Computed values

Calculations on BaMn₂O₄ (space group Pbcn) with r²SCAN yield a volume of 14.1 Å³/atom.
With r²SCAN, we obtain for Cd₂SiO₅ (space group Imm2) a volume of 16.6 Å³/atom.
Calculations on Sr₆CuAg (space group P3̄1c) with r²SCAN yield a volume of 46.0 Å³/atom.
With r²SCAN, we obtain for Sr₃Os₂O₉ (space group R3̄m) a volume of 12.6 Å³/atom.
Calculations on Ti₃CBi (space group Pm3̄m) with OFR2 yield a volume of 16.3 Å³/atom.
With r²SCAN, we obtain for Fe₆Ge₂B (space group P6̄2m) a volume of 11.4 Å³/atom.
Calculations on Tl₂CdSnTe₄ (space group I4̄2m) with r²SCAN yield a volume of 34.0 Å³/atom. In the lab, it shows a volume of 32.02 Å³/atom (175 K, diffraction).
With r²SCAN, we obtain for Cd₁₁In (space group Amm2) a volume of 22.4 Å³/atom.
Calculations on ZrAuIn (space group F4̄3m) with HSE yield a volume of 22.4 Å³/atom.
With r²SCAN, we obtain for YPd₂In₄ (space group P4/mmm) a volume of 21.7 Å³/atom.
Calculations on NdRhGe3 (space group I4mm) with r²SCAN yield a volume of 19.4 Å³/atom.
Calculations on Ag9AlS6 (space group P1) with r²SCAN yield a volume of 19.6 Å³/atom.
Calculations on Na₆PdF₈ (space group Fm3̄m) with HSE yield a volume of 13.6 Å³/atom.
With r2SCAN+rVV10, we obtain for LaWN₃ (space group R3c) a volume of 12.8 Å³/atom.
Calculations on CaBi₂Se₄ (space group R3̄m) with r²SCAN yield a volume of 29.3 Å³/atom.
Calculations on Sc4Pb2C (space group I4/mmm) with r²SCAN yield a volume of 21.6 Å³/atom.
With r2SCAN+rVV10, we obtain for Dy₃Ni₆Ga₂ (space group Im3̄m) a volume of 15.3 Å³/atom.
Calculations on ZnAl₂ (space group P3̄m1) with r²SCAN yield a volume of 15.5 Å³/atom.
With r²SCAN, we obtain for chalcopyrite CuAlTe₂ a volume of 27.4 Å³/atom.
With r2SCAN+rVV10, we obtain for Sr5As2P6 (space group C2/m) a volume of 26.6 Å³/atom.
Calculations on NiVO₄ (space group C2/c) with r²SCAN yield a volume of 11.0 Å³/atom.
Calculations on ordered scheelite-type Bi₃FeMo₂O₁₂ with r2SCAN+U yield a volume of 13.8 Å³/atom.
Calculations on Ba₄Ir₃O₁₀ (space group P2₁/c) with r²SCAN yield a volume of 15.0 Å³/atom. As measured, it has a volume of 15.01 Å³/atom (diffraction).
With r²SCAN, we obtain for Co₂Al₉ (space group P2₁/c) a volume of 14.7 Å³/atom.